First-principles data

Crystal & Space group & System & Method & Result & experiment \\
\hline
SnHfS4 & Imma & - & DFT-PBE & formation energy -0.91 eV per atom & - \\
AlTlPAs(11-20) surface & P3m1 & 10.3 Å thick film & DFT (r2SCAN) & electron affinity 4.28 eV & - \\
Ni & Im-3m & - & DFT-PBE & calculated band gap 0.00 eV & Ni (Fm-3m): band gap 0 eV (a metal, no gap) \\
PbAu4Ge & I-4m2 & - & WC & volume 20.4 Å³ per atom & - \\
InGaZnO4 & R3m & (11-20) surface, 5.0 Å film & vdW-DF2 & electron affinity 4.96 eV & - \\
HfZrSn2S8 & Pm & sheet, 2 layers & PET-OMat-S+D3(BJ) (machine-learned potential) & cleavage energy 0.37 J/m² & - \\
GaLiSe2(11-20) surface & R3m & 4.1 Å thick film & DFT-PBEsol & electron affinity 3.75 eV & - \\
AlCuNi2 & Pmm2 & - & DFT-PBE & density of states within about 0.2 eV of the Fermi level 0.541 states/eV per atom; mean Fermi velocity 3.989 10⁵ m/s & - \\
SbAs & R3m & - & PET-OMat-S (machine-learned potential) & volume 26.5 Å³ per atom & SbAs (R-3m): volume 25.35 Å³/atom (diffraction) \\
Sr2SnTiO6 & Fm-3m & - & RPBE & formation energy -2.46 eV per atom & - \\
TiSn2S3Se3 & P3m1 & neutral Se vacancy (site 3 of 3), 36-atom cell, from the pure elements & PBE+D3(BJ) & formation energy 1.31 eV & - \\
cubic Laves phase Ni2Hf & - & cobalt substituting for nickel, 1-in-16 replacement & DFT-PBE & density of states within about 0.4 eV of the Fermi level 0.778 states/eV per atom & - \\
Pb3SeTe2(10-10) surface & P-3m1 & 11.8 Å thick film & DFT (LDA) & calculated smallest direct gap 0.486 eV & - \\
NbTaC & P3m1 & - & PET-OMAD-S (machine-learned potential) & elastic constant C44 65.88 GPa & - \\
B32 TlNa(0 0 1) surface & - & 7.5 Å thick film & DFT-PBEsol & mean distance to the nearest neighbour 3.252 Å; distance between the film's outermost nuclei 6.379 Å; shortest distance between two atoms 3.183 Å & - \\
Na3As-type Na3P(0001) surface & - & 17.5 Å thick film & PET-MAD-S 1.6 (machine-learned potential) & surface energy 0.38 J/m² & - \\